DFT results

The (110) surface of ScZrZn2 (space group P4/mmm) (4.6 Å film) was studied in DFT-r2SCAN, where its work function φ equals 3.61 eV.
The (11-20) surface of Hf2GaN (space group R-3m) (thickness t = 6.4 Å) was studied in DFT-PBEsol, where its work function φ equals 3.42 eV.
Hg_Na in NaAg3HfS4 (space group P-43m) (1/4 substitution) was studied in optB88-vdW (remark: doubtful: it includes the strain energy of another functional's geometry), where its ΔE_sub equals 3.17 eV.
WMoRhCo5 (space group Amm2) was studied in PET-OMat-S (machine-learned potential), where its cell volume per atom equals 12.0 Å3/atom.
Within SG4, the (11-20) surface of CrMoCN (space group P-3m1) (thickness t = 4.1 Å) is found to have a D(E) averaged from about 0.2 eV below to about 0.2 eV above E_F of 0.781 states/eV per atom.
Within DFT-HSE06, TlHgCl3 (space group Pnma) is found to have a calculated minimum direct energy gap of 3.636 eV. In experiments on it, the band gap is 2.74 eV (single crystal, 292 K, optical absorption edge).
PdPt2Sb2 (space group R-3m) was studied in DFT-HSE06, where its D(E) averaged from about 0.4 eV below to about 0.4 eV above E_F equals 0.309 states/eV per atom.
O_N (site 2 of 4) in HfZr6N7 (space group I4/mmm) (7.14% O doping) was studied in r2SCAN+SOC, where its D(E) averaged from about 0.4 eV below to about 0.4 eV above E_F equals 0.331 states/eV per atom.
Mg6ZnGa (space group C2/m) was studied in DFT-HSE06, where its D(E) averaged from about 0.4 eV below to about 0.4 eV above E_F equals 0.339 states/eV per atom.
Within PET-MAD-S 1.6 (machine-learned potential), Ti2TaCu6 (space group P6/mmm) (remark: without LO-TO splitting) is found to have a highest-frequency Γ mode without LO–TO splitting of 275 1/cm.
Within r2SCAN+SOC, the (11-20) surface of BaGeAs (space group P-6m2) (thickness t = 9.2 Å) is found to have a calculated band gap of 0.00 eV.
Within DFT-PBEsol, the (10-10) surface of Hf2Mn3Fe (space group P63/mmc) (thickness t = 12.5 Å) is found to have a net spin moment of 0.64 μB/atom.
The (10-10) surface of NiAs-type NiPo (thickness t = 10.8 Å) was studied in DFT (LDA), where its D(E) averaged from about 0.2 eV below to about 0.2 eV above E_F equals 0.603 states/eV per atom.
Within DFT-PBEsol, the (100) surface of Pb4SnTe5 (space group I4/mmm) (thickness t = 4.5 Å) is found to have an E_surf of 0.26 J m-2.
The (110) surface of MoRh4 (space group I4/m) (thickness t = 12.8 Å) was studied in DFT-HSE06, where its work function φ equals 4.49 eV.
Within HLE17, Sb4As2S3 (space group C2/m) is found to have a D(E) averaged from about 0.4 eV below to about 0.4 eV above E_F of 0.120 states/eV per atom.
Within DFT-HSE06, the (100) surface of SrCaHgP2 (space group Cmc21) (thickness t = 8.5 Å) is found to have an average nearest-neighbor distance ⟨d_NN⟩ of 2.672 angstrom, a film thickness measured between the outermost atomic centers of 6.821 angstrom and a minimum interatomic distance of 2.496 angstrom.
Within N12, the (100) surface of Cd3Zn2S3Te2 (space group I-4m2) (4.2 Å film) (remark: doubtful: it includes the strain energy of another functional's geometry) is found to have an E_surf of 0.17 J m-2.
HoB12 (space group Fm-3m) was studied in mBEEF, where its net spin moment equals 0.29 μB/atom.
Within DFT-r2SCAN, Al_B in SrPt2B (space group P3212) (1/9 substitution) is found to have a lattice parameter a of 5.764 angstrom, a cell parameter along the c axis of 7.481 angstrom, an average distance from the impurity site to the 4 nearest atoms of 2.407 angstrom and a volume change per atom of 2.292 %.
Within DFT-PBEsol, Al substituting for Ge in YGe (space group Pnma) (1 in 16) is found to have a D(E) averaged from about 0.4 eV below to about 0.4 eV above E_F of 0.514 states/eV per atom.
The (10-10) surface of Ti2TaRu6Al3 (space group P-3m1) (thickness t = 7.4 Å) was studied in DFT-HSE06 (remark: doubtful: it includes the strain energy of another functional's geometry), where its E_surf equals 3.04 J m-2.
Within DFT-PBEsol, the (100) surface of Cd4AsSe2I (space group I-42m) (thickness t = 6.2 Å) is found to have an E_surf of 0.36 J m-2.
Neutral V_S (site 3 of 3) in Mo3ReS6Te2 (space group Pmm2) (24-site supercell) was studied in DFT-r2SCAN, where its D(E) averaged from about 0.4 eV below to about 0.4 eV above E_F equals 0.324 states/eV per atom.
A two-dimensional structure of SbSe2 (space group P-3m1) (layer count 5) was studied in r2SCAN+D3(BJ), where its work function φ equals 5.42 eV.
Br_Cl in Rb2TcCl6 (space group Fm-3m) (1/24 substitution) was studied in vdW-DF2, where its D(E) averaged from about 0.4 eV below to about 0.4 eV above E_F equals 0.879 states/eV per atom.
Within DFT-PBEsol, the (10-10) surface of Nb2IrCo3 (space group P63/mmc) (thickness t = 12.3 Å) is found to have a D(E) averaged from about 0.2 eV below to about 0.2 eV above E_F of 1.286 states/eV per atom.
Within DFT-PBEsol, a neutral Ba vacancy in BaNbNiAs2 (space group I-4m2) (25-atom cell, from the pure elements) is found to have an E_form of 2.32 eV.
Neutral Fe_Pt (next to 2 Fe, 7 Pd and 3 Pt) in Fe2Pt5Pd5 (space group C2/m) (36-atom host supercell, chemical potentials taken from the elemental phases) was studied in DFT-r2SCAN, where its E_form equals -0.21 eV.
Within DFT-PBEsol, neutral B_i in Sc5RuNi2 (space group I4/mcm) (32-atom host supercell, chemical potentials taken from the elemental phases) is found to have an E_form of 0.05 eV.
A (001) slab of Au2Cu3 (~15 Å thick) was studied in DFT-PBEsol, where its D(E) averaged from about 0.2 eV below to about 0.2 eV above E_F equals 0.299 states/eV per atom.
Pb_Pt in Pt2CuAl3 (space group P-4m2) (1/8 substitution) was studied in DFT-r2SCAN, where its D(E) averaged from about 0.4 eV below to about 0.4 eV above E_F equals 0.398 states/eV per atom.